At the WC level, K<sub>4</sub>HgP<sub>2</sub> in R-3m, #166 shows a calculated bandgap of 0.89 eV.
According to PBE+U, K<sub>3</sub>Na<sub>3</sub>MnO<sub>4</sub> in P6<sub>3</sub>mc, #186 has a cell length a of 8.065 angstrom and a c of 6.578 angstrom.
At the GLLB-SC level, ordered Sn<sub>0.5</sub>Ge<sub>0.5</sub>O<sub>2</sub> in Cmmm, #65 (under biaxial strain of +2% in the (001) plane, other dimensions fixed) shows a calculated bandgap of 2.01 eV.
At the SevenNet-l3i5 (machine-learned potential) level, VCoSi in F-43m, #216 (-3% (001) biaxial strain) shows a volume per atom of 13.3 Å^3/atom. Experiment gives unstrained VCoSi (Pnma) a volume of 12.23 Å³/atom (293 K, diffraction).
According to DFT (PBEsol), PbSnTe<sub>2</sub> in P4/mmm, #123 (under uniaxial strain of -0.75% in the [100] direction) has a lowest optical-branch frequency at the BZ center (negative for an imaginary mode) of 18.04 cm⁻¹.
At the DFT (PBEsol) level, ZnSnO<sub>3</sub> in R32, #155 (pressure: 2.5 GPa) shows a m<sub>h</sub>* (harmonic average over directions) of 1.641 mₑ.
According to SevenNet-0+D3(BJ) (machine-learned potential), ordered Rb<sub>0.4</sub>K<sub>0.6</sub>Cl in C2/m, #12 has a lowest optical-branch frequency at the BZ center (negative for an imaginary mode) of 64.72 cm⁻¹.
According to r2SCAN meta-GGA, CaCuO<sub>2</sub> in P4/mmm, #123 has a volume per atom of 11.6 Å^3/atom.